First-principles data

AlGaInSb3 (space group P3m1, trigonal) was studied in GGA-PBE (remark: without LO-TO splitting), where its highest zone-center phonon frequency equals 302 cm⁻¹.
Within GGA-PBE, VNb2HfC4 (space group R3m, rhombohedral) (+1% biaxial strain in the (0001) plane) is found to have a strain normal to the (0001) plane of -0.663 %.
Within LDA, InZr2S3 (space group P-3m1, trigonal) (at 1.5 GPa) is found to have a volume of 19.7 Å³ per atom.
Ni3FeMn2 (space group Pmmm, orthorhombic) was studied in MEAM (force field) (remark: doubtful: it relaxed to a cell whose proportions differ from the given one's by over 8%), where its volume equals 11.6 Å³ per atom.
GeSb2Te4 (space group R-3m, rhombohedral) (-1.5% uniaxial strain along [1-100]) was studied in MACE-MPA-0 (machine-learned potential), where its volume equals 30.3 Å³ per atom.
Within SCAN, CsCl-type RuZr is found to have a volume of 17.1 Å³ per atom. Measurements on it find a volume of 17.21 Å³/atom (diffraction).
AlGa3In4N8 (space group P3m1, trigonal) was studied in GFN1-xTB (tight binding) (remark: without LO-TO splitting), where its highest zone-center phonon frequency equals 493 cm⁻¹.
Within PET-OMat-S (machine-learned potential), CdAu2Sn (space group F-43m) is found to have a formation energy of 0.00 eV per atom.
AlBiO3 (space group P4mm, tetragonal) (on the lattice of BiRuO3) was studied in LDA, where its theoretical band gap equals 0.37 eV.
Within GGA-PBE, Bi8Se3S (space group P3m1) (+0.8% uniaxial strain along [0001]) is found to have a mean transverse strain of -0.229 %.
RuCo3Si8 (space group Pmmm, orthorhombic) was studied in GFN1-xTB (tight binding) (remark: without LO-TO splitting), where its highest zone-center phonon frequency equals 406 cm⁻¹.
CdHg5Te6 (space group P31m) (+2.25% shear strain between [1-100] and [0001]) was studied in LAK, where its theoretical band gap equals 0.00 eV.
Within PET-OMat-S (machine-learned potential), In2AsSb (space group Cm) is found to have a volume of 33.1 Å³ per atom.
Within LDA, Pd3FeMn2 (space group Cmmm, orthorhombic) (+3.6% shear strain between [100] and [001]) is found to have a density of states within about 0.2 eV of the Fermi level of 1.090 states/eV per atom, a spin polarisation near the Fermi level of -20.68 %, a largest spin moment on one atom of 3.251 μB, an energy relative to the unstrained cell of 5.845 meV/atom and a shear stress of 3.925 GPa.
AlFeCo2 (space group Cmcm, orthorhombic) was studied in PET-OMat-S (machine-learned potential), where its volume equals 11.6 Å³ per atom.
Within GGA-PBEsol, beta-Sn3N4 is found to have a lowest optical phonon at the zone centre (negative if imaginary) of 34.43 cm⁻¹.